DFT results

| compound | space group | system | experiment | theory | remark | result |
|---|---|---|---|---|---|---|
| PbTaCSn | P3m1 | - | - | PBE | - | density of states within about 0.2 eV of the Fermi level 0.627 states/eV per atom; mean Fermi velocity 4.382 10⁵ m/s |
| MoSnTe4 | P3m1 | - | - | LDA+SOC | - | density of states within about 0.2 eV of the Fermi level 0.795 states/eV per atom |
| CuGaO$_{2}$ | R3m | - | - | PW91 | - | density of states within about 0.2 eV of the Fermi level 0.379 states/eV per atom; mean Fermi velocity 1.689 10⁵ m/s |
| In4S3Te3 | C2/m | -1% biaxial strain in the (100) plane | - | r²SCAN+rVV10 | - | density of states within about 0.2 eV of the Fermi level 0.115 states/eV per atom; energy relative to the unstrained cell 1.768 meV/atom; mean in-plane stress, positive in tension -1.019 GPa |
| SiPbN2F2 | Cmmm | at 2.5 GPa | - | PBEsol | doubtful | density of states within about 0.2 eV of the Fermi level 0.139 states/eV per atom |
| In2PSb | P3m1 | -2.4% biaxial strain in the (10-10) plane | - | PBEsol | - | density of states within about 0.2 eV of the Fermi level 0.049 states/eV per atom; energy relative to the unstrained cell 11.33 meV/atom; mean in-plane stress, positive in tension -2.386 GPa |
| MnPTe$_{3}$ | C2/m | - | - | vdW-DF | - | density of states within about 0.2 eV of the Fermi level 0.376 states/eV per atom; largest spin moment on one atom 2.823 μB |
| MnP-type PdGe | Pnma | - | - | PBE | - | density of states within about 0.2 eV of the Fermi level 0.313 states/eV per atom |
| HfPt$_{2}$Sr | Amm2 | - | - | LDA | - | density of states within about 0.2 eV of the Fermi level 0.513 states/eV per atom; mean Fermi velocity 4.626 10⁵ m/s |
| BFeMn | Fmmm | - | - | PW91 | - | density of states within about 0.2 eV of the Fermi level 1.027 states/eV per atom; spin polarisation near the Fermi level 16.52 %; largest spin moment on one atom 1.756 μB |
| MoReS$_{8}$V$_{2}$ | - | isolated sheet, in-plane uniaxial ε = +1.5%, ⊥ shortest lattice translation | - | PBE | - | density of states within about 0.2 eV of the Fermi level 0.362 states/eV per atom; energy relative to the unstrained cell 1.913 meV/atom; uniaxial stress, positive in tension 1.601 N/m |
| T′-La2PdO4 | I4/mmm | - | - | r²SCAN | doubtful | density of states within about 0.2 eV of the Fermi level 0.264 states/eV per atom |
| BiFeO$_{3}$ | R3m | - | BiFeO3 (R3c): ordered moment 3.8 μB (for Fe, approximate) | PBE | - | density of states within about 0.2 eV of the Fermi level 0.564 states/eV per atom; spin polarisation near the Fermi level -58.61 %; largest spin moment on one atom 2.724 μB |
| NiRuSi$_{4}$ | R$\bar{3}$m | - | - | vdW-DF-cx | - | density of states within about 0.2 eV of the Fermi level 0.351 states/eV per atom |
| TiSSe | P63mc | - | - | rev-vdW-DF2 | doubtful | density of states within about 0.2 eV of the Fermi level 0.187 states/eV per atom |
| BFeNi | Ima2 | +3.6% (001) biaxial strain, out-of-plane dimension fixed | - | LDA (VWN) | - | density of states within about 0.2 eV of the Fermi level 0.834 states/eV per atom; spin polarisation near the Fermi level -36.89 %; largest spin moment on one atom 1.898 μB |
| CoGe$_{2}$Ni | Pmc2$_{1}$ | uniaxial [010] strain of +0.5% | - | LDA | - | density of states within about 0.2 eV of the Fermi level 0.339 states/eV per atom; energy relative to the unstrained cell 0.169 meV/atom; uniaxial stress, positive in tension 0.759 GPa |
| HfMoN$_{2}$ | P$\bar{6}$m2 | - | - | r²SCAN | - | density of states within about 0.2 eV of the Fermi level 0.228 states/eV per atom; mean Fermi velocity 2.330 10⁵ m/s |
| corundum-type Ti2O3 | R-3c | -1% uniaxial strain along [11-20] | - | GFN1-xTB (tight binding) | - | density of states within about 0.2 eV of the Fermi level 1.792 states/eV per atom; energy relative to the unstrained cell 0.450 meV/atom; uniaxial stress, positive in tension -1.651 GPa |
| Sc2Ni2Sn | P4/mbm | +0.75% uniaxial strain along [001] | - | LDA | - | density of states within about 0.2 eV of the Fermi level 0.694 states/eV per atom |
| anti-NiAs-type NNb | - | - | NNb (hexagonal epsilon-NNb, P63/mmc): shear modulus 200.5 GPa (ceramic, 300 K, ultrasonic interferometry); NNb (ε, hexagonal, P63/mmc): Young's modulus 480 GPa | optB88-vdW | - | density of states within about 0.2 eV of the Fermi level 0.324 states/eV per atom; mean Fermi velocity 3.997 10⁵ m/s; shear modulus (Hill average) 173.9 GPa; Young's modulus (Hill average) 439.3 GPa; elastic constant C11 455.6 GPa; elastic constant C12 257.8 GPa |
| Sr$_2$Au$_2$SiGe | Pmm2, no. 25 | same cell size and shape as Sr$_2$Cu$_2$SiGe | - | PBE | - | density of states within about 0.2 eV of the Fermi level 0.465 states/eV per atom |
| Se$_{6}$Sn$_{2}$Ti | C2/m | - | - | rev-vdW-DF2 | - | density of states within about 0.2 eV of the Fermi level 0.325 states/eV per atom |
| CoGePd$_{5}$Si$_{2}$ | Pm | - | - | r²SCAN | - | density of states within about 0.2 eV of the Fermi level 0.433 states/eV per atom |